Simulation summary

## A15 AuZr3
LAK results
a-axis lattice constant: 5.593 Å
observed: a = 5.482 Å (A15)

## FeSiO3 in Pbca
hybrid DFT (HSE06) results
a-axis lattice constant: 5.296 Å
b-axis length: 18.443 Å
c-axis length: 9.152 Å
observed: a = 5.237, b = 18.418, c = 9.078 Å (297 K, diffraction, on the paper's own axes)

## Tl3CuNb2Se12 (thallium copper niobium selenide) in P21/c, No. 14
AM05 results
remark: it relaxed far from the starting structure
a-axis lattice constant: 9.778 Å
b-axis length: 13.630 Å
c-axis length: 17.045 Å
angle between the a and c axes: 119.28 degrees

## B20 iron germanide in P213, No. 198
MS2 results
a-axis lattice constant: 4.597 Å
observed: a = 4.7 Å (cubic B20)

## half-Heusler NiYSb
LAK results
a-axis lattice constant: 6.424 Å
observed: a = 6.312 Å (diffraction)

## AlB2-type yttrium diboride
SCAN results
a-axis lattice constant: 3.289 Å
c-axis length: 3.855 Å
observed: a = 3.298 Å (AlB2 type)

## FeCr2O4 in Fd-3m
r2SCANh results
a-axis lattice constant: 8.353 Å
observed: a = 8.38 Å (spinel)

## gadolinium hexaboride (GdB6) in Pm-3m, No. 221
DFT-PBE results
a-axis lattice constant: 4.113 Å
observed: a = 4.107 Å